Computed values

crystal & space group & case & functional & theoretical band gap [eV] & measured \\
\hline
Ba$_3$Ga$_2$O$_5$Cl$_2$ & I4/mmm & - & r2SCAN meta-GGA & 1.67 & - \\
hexagonal FeGe & P6/mmm & - & DFT (PBE) & 0.00 & band gap = 0 eV (hexagonal kagome (CoSn type), metallic, no gap) \\
K$_2$NaOF & P4/nmm & - & HSE06 hybrid DFT & 3.44 & - \\
MgZn2As2 & P-3m1 & - & r2SCAN+rVV10 & 0.49 & - \\
Tl$_2$HSBr & P2$_1$/m & - & HSE06 hybrid DFT & 2.32 & - \\
Heusler Ni2MnSn & Fm-3m & - & r2SCAN+rVV10 & 0.00 & - \\
BaMg$_2$As$_2$ & I4/mmm & - & HSEsol & 0.98 & - \\
Cs$_2$Li$_3$CrO$_4$ & Ibam & - & r2SCAN meta-GGA & 1.31 & - \\
NaGaSe$_2$ & I$\bar{4}$2d & - & DFT (PBE) & 1.74 & - \\
SrPt$_2$Ge$_2$ & P4/nmm & - & r2SCAN meta-GGA & 0.00 & - \\
thallium pyrovanadate & P$\bar{3}$m1 & - & HSE06 hybrid DFT & 3.13 & - \\
K$_2$CuNbS$_4$ & Fddd & - & r2SCANh & 2.41 & - \\
IrVO$_4$ & Cc & - & HSE06 hybrid DFT & 0.80 & - \\
CaCd(CO$_3$)$_2$ & P$\bar{6}$ & - & HSE06 hybrid DFT & 4.70 & - \\
SrAlSnH & P3m1 & - & HSE06 with spin-orbit coupling & 0.87 & - \\
Ca$_2$H(BH$_4$)$_3$ & Pm & - & HSE06 hybrid DFT & 4.82 & - \\
PbU2O4Cl4 & C2/m & - & r2SCAN+rVV10 & 1.02 & - \\
RbAuF2 & I4/mcm & - & DD-r2SCANH with spin-orbit coupling & 4.56 & - \\
K$_2$PbNi$_2$(CN)$_4$ & Fmm2 & spin-unpolarized & r2SCAN meta-GGA & 0.26 & - \\
Na$_4$CuAuBi$_2$ & C2/m & - & HSE06 hybrid DFT & 0.80 & - \\
CsInSb$_2$ & C2/m & - & HSE06 hybrid DFT & 0.39 & - \\
Mn$_{12}$F$_{23}$ & Imm2 & - & r2SCAN+rVV10 & 1.23 & - \\
Cs$_2$BaGe$_4$ & I4/mcm & - & HSE06 hybrid DFT & 0.23 & - \\
Ba2BC2N2(CN) & P21/m & - & r2SCAN meta-GGA & 1.72 & - \\